Calculated properties

C3H7NO2 [P-1], at 1 GPa by r2SCAN+D3(BJ)-ATM → theoretical minimum vertical band gap 6.503 eV
C4H15B11Br6Si [P-1] by PBEsol+D3(BJ) (remark: doubtful: it includes the strain energy of another functional's geometry) → formation energy from the elements -0.3 eV per atom
rock-salt PbTe [Fm-3m] by PET-OMat-S (machine-learned potential) → volume 35 Å^3/atom [experiment: volume 33.60 Å³/atom (diffraction)]
Ga4Al2As3Bi3 [P3m1], +1.8% shear strain between [11-20] and [0001] by PBEsol → theoretical band gap 0.0 eV